Formula  Symmetry  Functional  Result  lab value
hexagonal Ni$_{6}$BAs$_{2}$  P-62m, No. 189  r²SCAN  density of electronic states at ε$_{F}$ 0.25 per eV per atom  -
rhombohedral ordered Mg$_{0.5}$Zn$_{0.5}$Se  R3m, No. 160  r²SCAN+rVV10 shifted to the HSE06 gap  lowest photon energy with direct absorption coefficient α$_{dir}$ ≥ 1 μm⁻¹ 2.80 eV; theoretical onset energy in excess of the band gap E$_{g}$ 0.03 eV; lowest photon energy with direct absorption coefficient α$_{dir}$ ≥ 10 μm⁻¹ 3.83 eV; direct-transition absorption coefficient α(589 nm) 0.00 per μm; ideal solar cell efficiency for a 0.5 μm thick absorber with direct absorption only 6.9 %  -
B19 TiPd  Pmma  r²SCAN  cell volume per atom 15.5 Å³/atom  TiPd (Pm-3m): volume = 16.08 Å³/atom (diffraction)
rhombohedral ordered CaGa$_{0.5}$Al$_{1.5}$  R-3m, No. 166  r²SCAN  density of electronic states at ε$_{F}$ 0.41 per eV per atom  -
rhombohedral IrCrF$_{6}$  R-3, No. 148  r²SCAN+U  electron effective mass in the ab plane 3.1 m_e; m$_{e}$* along c 3.1 m_e  -
HfTiIn2  P4/mmm  r²SCAN  CIE L* 75; a* coordinate in CIELAB color space 2; b* 3; chroma C* 4  -
RbAl(SO4)2  P-3m1  r²SCAN shifted to the HSE06 gap  lowest photon energy with direct absorption coefficient α$_{dir}$ ≥ 1 μm⁻¹ 9.17 eV; theoretical onset energy in excess of the band gap E$_{g}$ 1.49 eV; lowest photon energy with direct absorption coefficient α$_{dir}$ ≥ 10 μm⁻¹ 9.78 eV; direct-transition absorption coefficient α(589 nm) 0.00 per μm; ideal solar cell efficiency for a 0.5 μm thick absorber with direct absorption only 0.0 %  -
layered perovskite strontium orthotitanate  -  r²SCAN  in-plane (ab) hole effective mass 2.7 m_e; c-axis hole effective mass 1.0 m_e  -